With DFT (PBEsol), we obtain for Fe2PdPt (I-4m2) an electronic density of states near the Fermi level (within about 0.4 eV) of 0.940 states/eV per atom, a spin polarisation near the Fermi level of -58.22 %, a maximum zone-centre phonon frequency ω_max of the modelled cell of 233.4 cm-1, a highest spin moment of any atom of 2.924 μB and an energy relative to the composition-weighted average of FePt and FePd in their I41/amd forms of -10.66 meV/atom.

With DFT (PBEsol), we obtain for MgZn2O3 (Pmm2) a wavenumber of the lowest-lying optical phonon at the Brillouin zone centre (negative if imaginary) of 69.00 cm-1, a directionally averaged lattice thermal conductivity κL at 300 K of 26.15 W/m-K and an average lattice thermal conductivity of the isotopically pure crystal at 300 K of 28.04 W/m-K.

Calculations on CsPdO6Br (P312) with mBEEF yield a mean atomic volume of 17 A^3/atom.

With DFT (PBEsol), we obtain for Rb3ICl2F6 (C2/m) an E_f of -1.8 eV/atom.

With BEEF-vdW, we obtain for Y3PdLiAg (I4/mmm) a mean atomic volume of 24 A^3/atom.

Calculations on VSSe (P3m1) (at the lattice parameters of HfSSe) with DFT-LDA yield a total magnetic moment per atom of 0.3 Bohr magnetons per atom.

With PET-OMAD-S (machine-learned potential), we obtain for PtCu4 (I4/m) a mean atomic volume of 12 A^3/atom.

Calculations on LiNbO3-type MgTiO3 (-1% uniaxial strain parallel to [11-20]) with DFT-LDA yield a computed Eg (direct) of 3.560 eV. Experiment gives unstrained MgTiO3 (geikielite, R-3) a band gap of 3.7 eV.

With DFT (PBEsol), we obtain for K3Ta2NbO9 (Cmmm) a bulk modulus of 199 GPa.

With PET-OMat-S (machine-learned potential), we obtain for In2GaSb3 (P3m1) an elastic constant C44 of 16.49 GPa, a Poisson's ratio (Hill) of 0.286, an empirically predicted hardness HV of 2.836 GPa, a vL (polycrystal) of 3.422 km/s, a transverse acoustic velocity vT in polycrystalline form of 1.875 km/s and an elastic-constant Debye temperature TD of 191.3 K.

Calculations on NbPt2 (Immm) (biaxial ε∥ = -0.8%, (001) plane) with r2SCAN+SOC yield an electronic density of states near the Fermi level (within about 0.2 eV) of 0.507 states/eV per atom, a mean Fermi speed of 6.304 10⁵ m/s, a strain energy Es of 3.130 meV/atom and a mean in-plane stress (negative in compression) of -4.033 GPa.

Calculations on In4N3Sb (Pm) with PET-OMat-S (machine-learned potential) (remark: without LO-TO splitting) yield a highest Γ-point phonon frequency of 491 cm-1.

Calculations on Hf2GaGe3 (R-3m) with PET-OMAD-S (machine-learned potential) yield a wavenumber of the lowest-lying optical phonon at the Brillouin zone centre (negative if imaginary) of -103.7 cm-1.

Calculations on In3PAs2 (Pmm2) with PET-OMat-S+D3(BJ) (machine-learned potential) yield a mean atomic volume of 28 A^3/atom.

Calculations on Rb2RuClBr5 (I4mm) (at the lattice parameters of Cs2RuClBr5) with DFT (r2SCAN) yield a wavenumber of the lowest-lying optical phonon at the Brillouin zone centre (negative if imaginary) of -51.53 cm-1.

Calculations on TaRu2Al3 (P4mm) with MS-B86bl (remark: doubtful: it includes the strain energy of another functional's geometry) yield an E_f of -0.6 eV/atom.

With HISS+SOC, we obtain for In3GaAs4 (Pmm2) a computed Eg (direct) of 0.687 eV. In experiments on In3GaAs4 (alloy, F-43m), the band gap is 0.57 eV (13 K, photoluminescence).

Calculations on TaTi2C2N (P3m1) with DFT (PBEsol) yield an electron-phonon resistivity at 300 K of 22 micro-ohm cm.

With DFT (PBEsol), we obtain for Co4NiPtGa6 (I4/mmm) a transverse acoustic velocity vT in polycrystalline form of 2.683 km/s and an elastic-constant Debye temperature TD of 390.1 K.

With HSE06+D3, we obtain for SbNS2Cl6 (Immm) (external pressure of 1.5 GPa) a computed Eg (direct) of 2.734 eV.

With LDA (VWN), we obtain for CuAlS2 (P63/mmc) (+2.4% uniaxial strain parallel to [11-20]) a computed energy gap of 1.2 eV. In experiments on unstrained CuAlS2 (chalcopyrite, I-42d), the band gap is 3.46 eV.

Calculations on Rb2NaLi3H6 (C2) with DFT (PBEsol) yield a low-frequency dielectric constant of 10.

Calculations on chalcopyrite AgInS2 (I-42d) (-3% biaxial strain in the (001) plane) with DFT (PBEsol) yield a mean atomic volume of 23 A^3/atom. Measurements on unstrained AgInS2 (I-42d) find a volume of 24.16 Å³/atom (diffraction).

Calculations on MoIr7 (Fm-3m) with SevenNet-0 (machine-learned potential) yield an E_f of -0.1 eV/atom.

With PET-MAD-S 1.6 (machine-learned potential), we obtain for Ta3W5 (Im-3m) a mean atomic volume of 17 A^3/atom.

Calculations on NaMgCuF6 (P312) with DFT (r2SCAN) (remark: without LO-TO splitting) yield a highest Γ-point phonon frequency of 496 cm-1.

Calculations on Sc3GaO (Pmmm) with SevenNet-l3i5 (machine-learned potential) (remark: without LO-TO splitting) yield a highest Γ-point phonon frequency of 399 cm-1.

With DFT (PBEsol), we obtain for Cs4SeTe (R-3m) a wavenumber of the lowest-lying optical phonon at the Brillouin zone centre (negative if imaginary) of 26.99 cm-1, an ε∞ (isotropic average) of 3.674, a static refractive index n(0) averaged over directions of 1.917 and a birefringence n∥ − n⊥ relative to the optic axis of 0.003.

With DFT (r2SCAN), we obtain for CaInSnH (P3m1) a hole effective mass (harmonic mean over directions) of 0.114 m_e.

With DFT (PBEsol), we obtain for Sc6Al2CN (Fm-3m) (+2.4% uniaxial strain parallel to [111]) an electronic density of states near the Fermi level (within about 0.2 eV) of 0.338 states/eV per atom, a strain energy Es of 6.237 meV/atom and a uniaxial stress (tension positive) of 4.775 GPa.

With SevenNet-l3i5 (machine-learned potential), we obtain for AuBiAs (P3m1) an elastic constant C11 of 87.94 GPa, an elastic constant C12 of 65.29 GPa, an elastic constant C13 of 57.15 GPa, an elastic constant C33 of 66.16 GPa and an elastic constant C44 of -28.45 GPa.

Calculations on In4AsPBi2 (I-4) (+1.5% biaxial strain in the (001) plane, other dimensions held) with PET-MAD-S 1.6 (machine-learned potential) yield a wavenumber of the lowest-lying optical phonon at the Brillouin zone centre (negative if imaginary) of 38.58 cm-1.